Computed values

Formula & Symmetry & System & Method & Computed band gap [eV] & experiment \\
\hline
CaLiN & Pnma & - & PBEsol & 1.51 & - \\
Al$_2$AsP & Pmc2$_1$ & (010) facet, 6.8 Å thick & r2SCAN & 1.68 & - \\
Ga$_4$PAs$_3$ & Cm & (010) facet, 8.0 Å thick & HSE06@PBE & 1.74 & Ga4PAs3 (alloy, F-43m): band gap 1.72 eV (film, photoluminescence) \\
ZnCdSSe & R3m & (11$\bar{2}$0) facet, 6.1 Å thick & HSE06@PBE & 2.65 & Cd0.5Zn0.5S0.5Se0.5 (wurtzite, P63mc): band gap 2.43 eV (film, 300 K, optical transmission) \\